Simulation summary

Within r2SCAN+rVV10, ScRhNiIn in Imm2 is found to have a calculated Eg of 0.00 eV.
Sr2Cu2ZnO2Se2 in I4/mmm was studied in HISS, where its calculated Eg equals 2.51 eV. Experiment gives it a band gap of 2.2 eV.
AlTa2B in P63/mmc, no. 194 was studied in LDA, where its calculated Eg equals 0.00 eV.
Within SG4, VTaTi2C4 in R-3m, no. 166 is found to have a calculated Eg of 0.00 eV.
aluminium tetraoxycarbide in Cmc21, no. 36 was studied in PBEsol+D3, where its calculated Eg equals 3.82 eV.
Within M06-2X, Ga4AlP5 in I-4 (on the lattice of Ga4AlAs5) is found to have a calculated Eg of 4.37 eV.
Ti2SiC in P4/mmm, no. 123 was studied in HSE06, where its calculated Eg equals 0.00 eV.
Within TPSS, AgPdRhZr in Pmmm, no. 47 is found to have a calculated Eg of 0.00 eV.
platinum ditelluride in I4/mmm, no. 139 was studied in HSE06, where its calculated Eg equals 0.00 eV. Measurements on PtTe2 (layered 1T, P-3m1) find a band gap of 0.5 eV (monolayer, scanning tunneling spectroscopy).
Within rMGGAC, rutile SnO2 in P42/mnm (+3.6% biaxial strain in the (110) plane) (remark: doubtful: the run may have ended in a false, metastable or unconverged electronic or spin state) is found to have a calculated Eg of 1.80 eV. In experiments on SnO2 (P42/mnm), the band gap is 3.6 eV (n-type).
Within r2SCAN, Al2Ga2In3As7 in R3m, no. 160 (keeping the In3Ga2Al2Sb7 lattice) is found to have a calculated Eg of 0.00 eV.
Cu2BaP2 in I4/mmm, no. 139 was studied in r2SCAN, where its calculated Eg equals 0.00 eV.
Within PBEsol, AlSc2Y3N6 in Cmmm, no. 65 is found to have a calculated Eg of 0.18 eV.
Al4Ga3As7 in R3m, no. 160 was studied in HSE06, where its calculated Eg equals 1.88 eV.
Within r2SCAN, SiGeO4 in P1, no. 1 (under biaxial strain of +1% in the (100) plane, other dimensions fixed) is found to have a calculated Eg of 5.13 eV.
SrKSb in F-43m, no. 216 was studied in HSE06, where its calculated Eg equals 1.92 eV.